3C-silicon carbide / vdW-DF2 / volume per atom: 10.8 Å³ per atom; vs experiment: volume 10.35 Å³/atom (diffraction)
Nb3Se5Cl7 (space group No. 11) / r²SCAN+rVV10 / volume per atom: 24.9 Å³ per atom; vs experiment: volume 24.81 Å³/atom (diffraction)
D022 vanadium trialuminide (space group No. 139) / r2SCAN / volume per atom: 14.5 Å³ per atom
YBCO (Ba2YCu3O7) / RPBE / volume per atom: 14.2 Å³ per atom; vs experiment: volume 13.24 Å³/atom (diffraction)